Calculated properties

MgZn5Se4Te2 [P3m1] by DFT-PBEsol (remark: without LO-TO splitting) -> highest zone-center phonon 289 cm⁻¹
MgZn₄HgO₆ [No. 5] by r2SCAN+D3(BJ)-ATM (remark: doubtful: the cell and its end members may not have kept one structure) -> energy of mixing from Mg5HgO6 and Zn5HgO6 in the C2/m structure -0.154 meV/atom
BeZn₃Te₄ [No. 115] by DFT (LDA) -> mean electronic relative permittivity 8.780, long-wavelength refractive index (mean over directions) 2.963, birefringence (extraordinary less ordinary index) -0.015
Mg₂AlIn₃O₈ [No. 166] by DFT-r2SCAN -> lowest optical phonon at the zone centre (negative if imaginary) 88.99 cm⁻¹, mean electronic relative permittivity 3.504, long-wavelength refractive index (mean over directions) 1.872, birefringence (extraordinary less ordinary index) -0.013
Pb₂H₂O₂ClBr [No. 156] by SevenNet-0 (machine-learned potential) -> volume 20.3 Å³ per atom
ZrNbAl₄ [No. 216] by SCAN -> calculated band gap 0.00 eV
Ta₃Pt₄Cu [No. 47] by HISS -> elastic Debye temperature 317.4 K
Y₂Fe₂CSi₂ [No. 12] by DFT-PBEsol -> volume 14.9 Å³ per atom
Hf₂SSeTe₂ [No. 156] by optB88-vdW -> formation energy -1.31 eV per atom
AlB2-type ZrB₂ by DFT-PBEsol -> electrons' mean free path at 300 K 50.46 nm
Y2Cu2Ga [Cmmm] by DFT-r2SCAN -> volume 19.9 Å³ per atom
Pb₃SeTe₂ [No. 15] by B3LYP -> calculated band gap 1.41 eV
Nb₂PbC [No. 194] by DFT-HSE06 -> density of states within about 0.2 eV of the Fermi level 0.327 states/eV per atom, shear modulus (Hill average) 77.10 GPa, Young's modulus (Hill average) 200.1 GPa, elastic constant C11 262.4 GPa, elastic constant C12 96.55 GPa, elastic constant C13 131.2 GPa
Sc₂HfN₃ [No. 71] by RPA@r2SCAN -> formation energy -2.05 eV per atom
Rh3PtGa2 [P2/m], +1% biaxial strain in the (001) plane by MACE-MPA-0 (machine-learned potential) (remark: without LO-TO splitting) -> highest zone-center phonon 218 cm⁻¹
MgHfZnGa [No. 47] by DFT-PBEsol -> transverse speed of sound in a polycrystal 2.729 km/s, elastic Debye temperature 349.8 K
Ba2BiSbO6 [R-3], at 2 GPa by SevenNet-0 (machine-learned potential) -> volume 16.0 Å³ per atom; vs lab value: Ba2BiSbO6 (R-3) at ambient pressure: volume = 15.66 Å³/atom (diffraction)
Ru₄ZrGe₃ [No. 229] by rev-vdW-DF2 -> formation energy -0.29 eV per atom
CsGaTe₂ [No. 2] by DFT-r2SCAN -> formation energy -0.89 eV per atom
La2InGa [Fm-3m] by rMS-RPBEl -> density of states within about 0.2 eV of the Fermi level 0.545 states/eV per atom, mean Fermi velocity 3.911 10⁵ m/s
Mo₃Ta₂NbC₆ [No. 164] by DFT-PBEsol -> elastic constant C33 553.6 GPa, elastic constant C44 253.8 GPa, Poisson's ratio (Hill average) 0.258, longitudinal speed of sound in a polycrystal 7.580 km/s, transverse speed of sound in a polycrystal 4.331 km/s, elastic Debye temperature 653.2 K
Cu₂TiCl₆ [No. 146], same cell size and shape as Cu₂SnCl₆ by r2SCAN+D3(BJ) -> mean distance to the nearest neighbour 2.237 Å, mean distance from the Ti site to its 6 nearest neighbours 2.372 Å
In3Al2N5 [I-4m2] by DFT (LDA) -> volume 13.0 Å³ per atom
Cd₆SeTe₅ [No. 115], same cell size and shape as Hg₆SeTe₅ by B3PW91 -> calculated smallest direct gap 1.740 eV
TiPt₆Pd [No. 123], +2% (001) biaxial strain by LDA (VWN)+SOC -> calculated band gap 0.00 eV
LuAu₂In₂ [No. 139] by DFT-r2SCAN -> volume 22.2 Å³ per atom
Mg₂SeTe [No. 156] by DFT-HSE06 -> calculated smallest direct gap 2.632 eV
TiPdGe [No. 189] by DFT-HSE06 -> density of states within about 0.2 eV of the Fermi level 0.242 states/eV per atom
Mg₂AgAlTe₄ [No. 121] by DFT-HSE06 -> calculated band gap 2.62 eV
GaAl₂PAs₂ [No. 156], at 1 gigapascals by DFT-PBEsol (remark: without LO-TO splitting) -> highest zone-center phonon 427 cm⁻¹
Hf₂TiIr₉ [No. 164] by WC (remark: doubtful: it includes the strain energy of another functional's geometry) -> energy of mixing from TiIr3 and HfIr3 in the Pm-3m structure 9.349 meV/atom
RbAu₂PSe₄ [No. 23], at 1.5 gigapascals by DFT-r2SCAN -> volume 27.5 Å³ per atom